Calculated properties

At the DFT (r2SCAN) level, Co20Al3B6 in Fm-3m shows a μ_0M_s of 0.96 T and an electron spin polarisation at ε<sub>F</sub> of -41 %. Measurements on it find a saturation moment per atom of 0.462 μB (tau (Cr23C6 type), per Co atom, extrapolated to 0 K and infinite field).
At the DFT (r2SCAN) level, Ba<sub>5</sub>Si<sub>3</sub> in #130 shows a μ_0M_s of 0.007 T and an electron spin polarisation at ε<sub>F</sub> of 52 %.
At the r2SCAN+U level, CrLiCs<sub>2</sub>O<sub>4</sub> in #9 shows a μ_0M_s of 0.078 T.
At the DFT (r2SCAN) level, Zn<sub>9</sub>Zr<sub>2</sub>Y in #166 shows a μ_0M_s of 0.13 T and an electron spin polarisation at ε<sub>F</sub> of -23 %.
According to DFT (r2SCAN), Y<sub>3</sub>CeNa<sub>4</sub>S<sub>8</sub> in #166 has a μ_0M_s of 0.031 T.
At the r2SCAN+rVV10 level, NpKS<sub>2</sub> in #166 shows a μ_0M_s of 0.43 T.
At the r2SCAN+rVV10 level, chromium silicon telluride in #148 shows a μ_0M_s of 0.25 T. In the lab, CrSiTe3 (R-3) shows a saturation moment per atom of 0.56 μB (single crystal, 2 K, vibrating sample magnetometry).
According to DFT (r2SCAN), Ir<sub>5</sub>Cr<sub>3</sub> in #65 has a μ_0M_s of 0.069 T and an electron spin polarisation at ε<sub>F</sub> of 11 %.
At the r2SCAN+U level, VBaOF<sub>4</sub> in #29 shows a μ_0M_s of 0.12 T.
At the DFT (r2SCAN) level, InMnNb<sub>6</sub> in #200 shows a μ_0M_s of 0.038 T and an electron spin polarisation at ε<sub>F</sub> of 24 %.
According to r2SCAN+rVV10, NpO<sub>2</sub>(NO<sub>3</sub>)<sub>2</sub>·3H<sub>2</sub>O in #2 has a μ_0M_s of 0.057 T.
According to r2SCAN+rVV10, C<sub>10</sub>H<sub>8</sub>Br<sub>2</sub>Cl<sub>2</sub>CuN<sub>2</sub> in #14 has a μ_0M_s of 0.035 T.
According to DFT (r2SCAN), TiMo in Cmmm has a μ_0M_s of 0.16 T and an electron spin polarisation at ε<sub>F</sub> of 15 %.
At the DFT (r2SCAN) level, Zn<sub>2</sub>Ni<sub>6</sub>B in #225 shows a μ_0M_s of 0.059 T and an electron spin polarisation at ε<sub>F</sub> of -62 %.
According to DFT (r2SCAN), CrNi6Ag in P4/mmm has a μ_0M_s of 0.29 T and an electron spin polarisation at ε<sub>F</sub> of -53 %.
At the r2SCAN+U level, K2TlUCl6 in C2/m shows a μ_0M_s of 0.10 T.